First-principles data

crystal  symmetry  system  functional  result  lab value
Tl3PaU3Te8  R-3m  -  r2SCAN+rVV10  field gradient Vzz (Tl) -2.12 ×10²¹ V/m²; field gradient's asymmetry (Tl) 0.46  -
Y2Pt4Ga3  Cmce, No. 64  -  DFT-r2SCAN  mean Bader basin volume (Y) 14.5 Å³; mean Bader basin volume (Pt) 23.1 Å³; mean Bader basin volume (Ga) 13.0 Å³  -
ZrCuAuAl  P-6m2, No. 187  -  DFT-r2SCAN  nearest neighbours (Cu–Al) 2.55 Å; nearest neighbours (Au–Al) 2.65 Å; nearest neighbours (Zr–Au) 2.79 Å  -
hcp Tl  -  -  DFT-r2SCAN  states at the Fermi level per eV per atom of its element (Tl 6s) 0.091; states at the Fermi level per eV per atom of its element (Tl 6p) 0.30  -
Mo4ZnGaC2  P-6m2  -  DFT-r2SCAN  mean Bader charge (Mo) 0.83 e; mean Bader charge (Zn) -0.17 e; mean Bader charge (Ga) -0.23 e; mean Bader charge (C) -1.47 e  -
Sc2Cu3Ag  P4mm, No. 99  -  DFT-r2SCAN  permittivity at 633 nm (ε1) 5.8; permittivity at 633 nm (ε2) 16  -
NH3BH3  Cmc21  -  r2SCAN+rVV10  volume 7.4 Å³/atom  NH3BH3 (Pmn21): volume = 8.22 Å³/atom (200 K, diffraction)
HfPd6Ga  P4/mmm, No. 123  -  DFT-r2SCAN  states at Fermi level with spin-orbit coupling 0.31 per eV per atom  -
NiRuCuGe  F-43m  99Ru Mössbauer spectrum  DFT-r2SCAN  isomer shift against Ru metal (Ru) -0.52 mm/s; quadrupole coupling (Ru) 0.00 mm/s  -
Mg6PtAg2  P-3m1, No. 164  -  DFT-r2SCAN  states at Fermi level with spin-orbit coupling 0.30 per eV per atom  -
BaPd4Sn2  I4/mcm  -  DFT-r2SCAN  states at the Fermi level 0.42 per eV per atom  -
Sr3Pd2O5  Immm, No. 71  -  DFT-r2SCAN  reflectance (450 nm) 20 %; reflectance (550 nm) 26 %; reflectance (633 nm) 25 %; reflectance (650 nm) 24 %  -